Cd6 S1 Se7 Zn2 (P3m1, no. 156), +4.5% biaxial strain in the (0001) plane by GGA-PBEsol => energy relative to the unstrained structure 27.68 meV per atom, average in-plane stress (tensile positive) 3.586 GPa
MgHgSe2 (R-3m) by MACE-MPA-0 (machine-learned potential) => average volume per atom 29.1 Å^3/atom
Sn2InN (R-3m) by MACE-MPA-0 (machine-learned potential) => C$_{44}$ 9.65 GPa, polycrystalline Poisson's ratio ν (Hill average) 0.374
Ag2 Bi1 Cu2 Sb1 (P-4m2, no. 115) by WC (remark: doubtful: it includes the strain energy of another functional's geometry) => mixing energy relative to AgCuSb and AgCuBi in the F-43m structure 0.328 meV per atom
Al1 In1 N2 (P3m1, no. 156) by DFT-LDA => average volume per atom 12.5 Å^3/atom
Nb3 Ta1 Ti2 (Cmmm, no. 65), on the lattice of Ti2TaMo3 by PET-OMAD-S (machine-learned potential) => lowest ω$_{opt}$(Γ) (< 0 if imaginary) 85.39 cm-1
Bi1 Ga1 Mg2 O6 (R3, no. 146) by GGA-PBEsol => electron effective mass m* 0.33 m0
Cl4 Cs1 Rb2 Tl1 (I4/mmm, no. 139) by GGA-PBEsol => enthalpy of formation -1.74 eV per atom
B2 Lu1 O6 Sc1 (R-3, no. 148), +0.5% uniaxial strain along [0001] by r²SCAN (remark: without LO-TO splitting) => highest-frequency Γ mode without LO–TO splitting 1242 cm-1
Ba1 La2 Mg3 (P4/mmm, no. 123), -4.5% uniaxial strain along [110], other dimensions held by r²SCAN+D3(BJ)-ATM+SOC => average DOS within approximately ±0.2 eV of the Fermi level 0.870 states/eV per atom, energy relative to the unstrained structure 14.05 meV per atom, uniaxial tensile stress (negative in compression) -3.039 GPa
Mn3 Nb2 Sc1 (P4/mmm, no. 123) by r²SCAN (remark: without LO-TO splitting) => highest-frequency Γ mode without LO–TO splitting 234 cm-1
Ga1 Mg1 Si1 Y3 (I4/mmm, no. 139) by MS-B86bl => average DOS within approximately ±0.4 eV of the Fermi level 0.672 states/eV per atom, mixing energy relative to MgY$_3$Ga$_2$ and MgY$_3$Si$_2$ in the P4/mmm structure 4.388 meV per atom
Hg1 Pb1 Se1 Te1 (P3m1, no. 156), on the lattice of CdHgSeTe by GGA-PBEsol (remark: doubtful: a control may not isolate what it is meant to, or may not be quite as described) => lowest ω$_{opt}$(Γ) (< 0 if imaginary) -25.84 cm-1
As1 Ga4 N2 P1 (R3m, no. 160) by r²SCAN => calculated band gap 0.00 eV
WC-type NbN (P-6m2, no. 187) by r²SCAN => C$_{33}$ 808.4 GPa, C$_{44}$ 226.9 GPa, polycrystalline Poisson's ratio ν (Hill average) 0.222, polycrystalline longitudinal sound velocity 8.816 km/s, v$_t$ (polycrystal) 5.272 km/s, Debye temperature from elastic constants 784.4 K; vs expt.: NbN (hexagonal epsilon-NbN, P63/mmc): Poisson's ratio 0.272 (ceramic, 300 K, ultrasonic interferometry), longitudinal speed of sound 8.77 km/s (ceramic, 300 K, ultrasonic interferometry), transverse speed of sound 4.91 km/s (ceramic, 300 K, ultrasonic interferometry), Debye temperature 738 K (ceramic, 300 K, from elastic constants, ultrasonic interferometry)
N1 Y1 (P6$_3$/mmc, no. 194) by SCAN+rVV10 => enthalpy of formation -1.97 eV per atom; vs expt.: N1 Y1 (fcc, Fm-3m): formation enthalpy -71.5 kcal/mol (298 K)
ZnTiF6 (Fm-3m) by GGA-PBEsol => enthalpy of formation -3.02 eV per atom
Li2BaSnO4 (I-42m) by HSE => average volume per atom 14.0 Å^3/atom
Ge1 Mo6 Si1 (Pm-3, no. 200) by HSE => average volume per atom 14.6 Å^3/atom
F6 In1 Na1 Sr1 (P312, no. 149), at 10 GPa by GGA-PBEsol => lowest ω$_{opt}$(Γ) (< 0 if imaginary) -90.96 cm-1, average high-frequency dielectric constant 2.245, long-wavelength index of refraction (isotropic average) 1.498, n$_e$ − n$_o$ -0.026
C1 Zr1 (P6/mmm, no. 191) by OFR2 => average volume per atom 13.5 Å^3/atom; vs expt.: C1 Zr1 (Fm-3m): volume 12.98 Å³/atom (298 K, diffraction)
TiAu2In (Fm-3m) by DFT-LDA => average volume per atom 17.2 Å^3/atom; vs expt.: volume 17.38 Å³/atom (diffraction)
Bi1 K1 Na1 Rb1 (F-43m, no. 216) by GGA-PBEsol => D$_{calc}$ 4.162 g cm⁻³, nearest-neighbor distance averaged over all atoms 3.588 Å, unit-cell parameter a 8.287 Å, average distance from the Bi site to its 8 nearest neighbors 3.588 Å
La1 P1 Pt1 (P6$_3$/mmc, no. 194), on the lattice of LaPtAs by mBEEF => average DOS within approximately ±0.2 eV of the Fermi level 0.261 states/eV per atom